HSE06 predicts that chalcopyrite MgSiAs2 [I-42d] has a calculated Eg^dir of 1.78 eV and a calculated energy gap including spin-orbit interaction of 1.73 eV. As measured, MgSiAs2 (I-42d) has an optical gap of 1.83 eV (at an unstated temperature) and a band gap of 1.83 eV.